First-principles data

According to SevenNet-l3i5 (machine-learned potential), MnAu (No. 221) (lattice fixed to that of VMn) has a polycrystalline shear modulus in the Voigt-Reuss-Hill approximation of 133.2 GPa, a modulus of elasticity (Hill average) of 372.9 GPa, a C11 of 709.2 GPa, a C12 of 578.7 GPa, a C44 of 213.8 GPa and a ν_VRH of 0.400.

According to SCAN, Pd₃Ti₃GeSi₂ (No. 189) has an average DOS within approximately ±0.2 eV of the Fermi level of 0.480 states/eV per atom.

At the PBEsol level, Mg3ZnO4 (P4/mmm) (-3% uniaxial strain along [001]) shows an E(ε) − E(0) of 7.076 meV/atom and a uniaxial stress (tension positive) of -8.246 GPa.

Experimentally, unstrained AgCl (Fm-3m) has a smallest direct gap of 5.1 eV (roughly, at an unstated temperature, from the absorption edge). According to PBE0@PBE, rock-salt AgCl (Fm-3m) (-3% biaxial strain in the (110) plane) has a calculated direct band gap of 5.167 eV.

At the PET-OMAD-S (machine-learned potential) level, SrBi (Cmcm) (at 1.5 GPa) shows a mean atomic volume of 34.1 Å³/atom.

At the LDA level, InAgAsI (No. 160) ((112̄0) biaxial strain, ε = -1.5%) shows a unit-cell edge length a of 4.279 Å, a c-axis lattice parameter of 21.85 Å, a mass density of 6.013 g/cc, an average nearest-neighbor distance of 2.570 Å, a shortest As–X distance (X in the first shell) of 2.466 Å and a longest As–neighbour distance in the first coordination sphere of 2.588 Å.

At the SevenNet-0 (machine-learned potential) level, ordered Sr₀.₅Ca₀.₅FeO₂ (No. 139) shows an incompressibility of 88 GPa.

According to PBE, τ-AlMn (No. 123) has a magnetization M of 1.20 μ_B/atom.

At the PBE+D3(BJ) level, VS₂ (No. 164) (+3.6% (0001) biaxial strain, out-of-plane dimension fixed) shows a lowest zone-center optical phonon frequency (negative if imaginary) of 200.2 cm⁻¹.

In experiments on ScN (Fm-3m), the volume is 11.46 Å³/atom (diffraction). According to PBE, rock-salt ScN (No. 225) has a mean atomic volume of 11.4 Å³/atom.

At the AM05 level, BiInCu₆ (No. 25) (remark: doubtful: it includes the strain energy of another functional's geometry) shows a formation energy of 0.12 eV/atom.

According to PBEsol, ordered Cd₀.₅Hg₀.₅Te (No. 156) (remark: without LO-TO splitting) has a highest phonon wavenumber at q = 0 (without LO–TO splitting) of 143 cm⁻¹.

At the LDA level, Mg2TiSiO6 (R-3) (R-3 order with 0% unlike pairs) (remark: doubtful: it includes the strain energy of another functional's geometry) shows a formation energy of -3.17 eV/atom.

In experiments on ScBiO3 (C2), the volume is 13.73 Å³/atom (diffraction). At the PBEsol level, ScBiO3 (Cc) shows a mean atomic volume of 13.5 Å³/atom.

At the r2SCAN level, VNbO₅ (No. 8) (sheared by +4.5% between the [010] and [100] axes) shows a calculated direct band gap of 2.212 eV.

According to PBE+D3(BJ), ordered W₀.₅Mo₀.₅S₁.₂₅Te₀.₇₅ (No. 8) ((010) biaxial strain, ε = -1.5%) has a directionally averaged hole effective mass (harmonic mean) of 1.215 mₑ, an E(ε) − E(0) of 4.062 meV/atom and a mean in-plane stress (negative in compression) of -2.020 GPa.

Experiment gives Ge (P63/mmc) a = 3.986, c = 6.577 Å (nanostructure, synchrotron X-ray diffraction). Experiment gives unstrained Ge (Fd-3m) a density of 5.323 g/cm³ (at STP). At the PBE level, hexagonal-diamond Ge (P63/mmc) (-1% biaxial strain in the (0001) plane) shows a unit-cell edge length a of 4.024 Å, a c-axis lattice parameter of 6.717 Å, a mass density of 5.123 g/cc, an average nearest-neighbor distance of 2.475 Å, a shortest Ge–X distance (X in the first shell) of 2.475 Å and a longest Ge–neighbour distance in the first coordination sphere of 2.503 Å.

According to PET-OMAD-S (machine-learned potential), Pb2SSe (R-3m) (+1.2% biaxial strain in the (10-10) plane) has a mean atomic volume of 27.3 Å³/atom.

At the r2SCAN level, La3YO6 (Pm) (-1.5% biaxial strain in the (001) plane) shows an effective mass of electrons of 1.23 mₑ.

At the SevenNet-0 (machine-learned potential) level, NbZrSi₄ (No. 12) shows a polycrystalline shear modulus in the Voigt-Reuss-Hill approximation of 49.79 GPa, a modulus of elasticity (Hill average) of 134.0 GPa, a ν_VRH of 0.346, a polycrystalline longitudinal sound velocity of 6.412 km s⁻¹, an aggregate shear-wave velocity V_S of 3.112 km s⁻¹ and a Debye temperature Θ_D from the average sound velocity of 413.5 K.

At the revPBE level, an isolated sheet of ordered TaSe₁.₅S₀.₅ shows an average DOS within approximately ±0.2 eV of the Fermi level of 0.704 states/eV per atom.

According to r²SCAN+D3(BJ), InCuPCl (No. 10) (pressurized to 3 GPa) has a mean atomic volume of 18.7 Å³/atom.

At the PBEsol level, FeGeSi (No. 65) ((001) biaxial strain, ε = -3%) shows an average DOS within approximately ±0.4 eV of the Fermi level of 0.473 states/eV per atom, an electron spin polarization in an energy window around E_F of -27.81 %, a largest local magnetic moment (spin contribution) of 1.035 μ_B and a mean in-plane stress (negative in compression) of -13.19 GPa.

According to PET-OMat-S+D3(BJ) (machine-learned potential), ordered Sc₀.₄In₀.₄Ga₀.₂N (No. 160) has a formation energy of -0.80 eV/atom.